According to PBEsol, a neutral nickel vacancy (V_Ni) in CoNiB (space group Fmmm) (-2.4% biaxial strain in the (100) plane ({001} in the parent tetragonal cell), 24-atom supercell) has a mean outward relaxation of the nearest neighbours around the defect of -0.043 angstrom and a max. displacement of host atoms of 0.155 angstrom.
According to r2SCAN, the (10-10) face of hexagonal diplatinum silicide (slab thickness = 5.6 Å) has a near-Fermi-level density of states (DOS, window half-width ≈ 0.2 eV) of 0.377 states/eV per atom.
At the HSE06@PBE level, WSSe (space group P-3m1) shows a calculated band gap Eg of 0.69 eV. Experiment gives WSSe (P3m1) an optical gap of 1.9 eV (film, 1 layer, 0 K, photoluminescence).
According to revPBE, a neutral O interstitial in Ti3Se2O4 (space group C2) (27-atom cell) has a calculated largest eigenvalue gap in the neighborhood of the Fermi level of 1.074 eV and a calculated energy of the lowest unoccupied state relative to the highest occupied state of 1.074 eV.
At the r2SCAN level, the (11-20) surface of KBiS2 (space group R-3m) (12.3 Å film) shows an E_vac − E_VBM of 4.58 eV.
At the PBE level, Mn2Al5 (space group P4/mbm) shows a volume of 14.9 Å3/atom.
According to PBE, the (100) face of Ba4BiSb (space group I4mm) (slab thickness = 5.3 Å) has a surface energy of 0.28 J/m^2.
According to SevenNet-l3i5 (machine-learned potential), ordered NaBiSe1.5S0.5 (space group Imm2) has a highest Γ-point phonon frequency of the simulation cell of 179.3 cm^-1.
According to PBEsol, the (100) surface of NaAlGe (space group P4/nmm) (6.2 Å film) has a near-Fermi-level density of states (DOS, window half-width ≈ 0.2 eV) of 0.323 states/eV per atom.
At the PBEsol level, the (010) surface of CuSe2 (space group Pnnm) (6.1 Å film) shows an E_vac − EF of 5.21 eV.
At the SevenNet-0 (machine-learned potential) level, KBiF6 (potassium hexafluorobismuthate) (space group P42/mcm) shows a volume of 18.9 Å3/atom. As measured, KBiF6 (P-4c2) has a volume of 17.33 Å³/atom (diffraction).
According to HSE06, the (110) face of SrCaPBr (space group P4/mmm) (slab thickness = 6.1 Å) has an electron affinity of 2.19 eV.
At the PBEsol level, F substituting for C in TiTaC2 (space group R-3m) (1 in 14) shows a near-Fermi-level density of states (DOS, window half-width ≈ 0.4 eV) of 0.296 states/eV per atom.
According to LDA, neutral oxygen in an interstitial position (O_i) in alpha′-Ag3In (32 atoms per supercell) (remark: doubtful) has a near-Fermi-level density of states (DOS, window half-width ≈ 0.4 eV) of 0.292 states/eV per atom.
At the PBE+D3(BJ) level, a free-standing 2D crystal of ordered In0.5Ga0.5S (space group R3m) (N = 3 layers) shows a mean nearest-neighbour distance of 2.446 angstrom, a thickness t measured between outermost atomic centres of 20.74 angstrom and an average layer spacing d_avg of 7.901 angstrom.
According to r2SCAN+rVV10, TiSnSe4 (space group C2/m) (remark: doubtful: it includes the strain energy of another functional's geometry) has a formation energy per atom of -0.80 eV per atom.
At the PET-MAD-S 1.6 (machine-learned potential) level, the (010) face of WNbO4 (space group Cmmm) (slab thickness = 7.0 Å) shows a surface energy of 1.34 J/m^2.
According to PBEsol, a neutral bismuth vacancy (V_Bi) (next to 4 Ga) in InGa2Bi3 (space group P3m1) (24 atoms per supercell) has a near-Fermi-level density of states (DOS, window half-width ≈ 0.4 eV) of 0.254 states/eV per atom.
According to HSE06@PBE, a free-standing 2D crystal of BiSb3S3Te3 (space group Cm) (1 ML) has a calculated band gap Eg of 1.22 eV.
At the PBEsol level, the (010) face of ordered Mg0.25Cd0.25Zn0.5O (space group Amm2) (slab thickness = 3.9 Å) shows a mean nearest-neighbour distance of 1.941 angstrom, a film thickness measured between the outermost atomic centers of 2.807 angstrom and a smallest interatomic separation of 1.915 angstrom.
At the PBEsol level, a neutral Mo vacancy (next to 1 Ge and 9 Si) in Mo3GeSi5 (space group Fmm2) (27-atom cell) (remark: doubtful: the average over energy may be far from the value at the Fermi level itself, and can even change the other way) shows a near-Fermi-level density of states (DOS, window half-width ≈ 0.4 eV) of 0.157 states/eV per atom.
At the PBE+D3(BJ) level, a substitutional lead impurity at the gallium site (Pb_Ga) (site 1 of 3) in ordered In0.25Ga0.75Te (space group P3m1) (1-in-12 replacement) (remark: doubtful: the moment doesn't fit the electron count, so bands are partly filled on this k-mesh) shows a M_tot per cell of 0.703 μB and a largest single-site spin moment (m_max) of 0.052 μB.
At the HSE06@PBE level, the (010) face of ordered Hf0.5Zr0.5O2 (space group Pmmn) (slab thickness = 5.4 Å) shows a calculated band gap Eg of 4.39 eV.
According to optB88-vdW, Zr substituting for Hf (next to 4 C and 2 N) in TiHfCN (space group P4mm) (25% Zr) has a near-Fermi-level density of states (DOS, window half-width ≈ 0.4 eV) of 0.267 states/eV per atom.
At the PBEsol level, a neutral silver vacancy (V_Ag) in SrAg2Ge2 (space group I4/mmm) (25 atoms per supercell) shows a near-Fermi-level density of states (DOS, window half-width ≈ 0.4 eV) of 0.363 states/eV per atom.
According to PET-OMAD-S (machine-learned potential), Ta2VC3 (space group Immm) has a volume of 10.3 Å3/atom.
At the WC level, a neutral indium vacancy (V_In) in ordered CuIn0.5Al0.5O2 (space group Pnnm) (32-atom supercell, elemental reference states) (remark: doubtful: it includes the strain energy of another functional's geometry) shows a formation energy of 5.97 eV.
According to PBE+D3(BJ), a free-standing 2D crystal of In6Se5S (space group Cm) (N = 2 layers) has a mean nearest-neighbour distance of 2.630 angstrom, a thickness t measured between outermost atomic centres of 13.71 angstrom and an average layer spacing d_avg of 8.286 angstrom.
According to PBE, a free-standing 2D crystal of LaBiO2I2 (remark: doubtful) has an electron affinity of 4.81 eV.
At the PET-MAD-S 1.6 (machine-learned potential) level, the (101) face of φ-AgIn2 (slab thickness = 8.9 Å) shows a surface energy of 0.55 J/m^2.
At the LAK level, a free-standing 2D crystal of SnHfO3 (space group R-3) (1 ML) shows an E_vac − E_VBM of 5.81 eV.
At the r2SCAN level, a substitutional lead impurity at the gallium site (Pb_Ga) (9-fold site) in Ti5Ga4 (space group P63/mcm) (1-in-16 replacement) shows a ΔE_sub of 0.71 eV.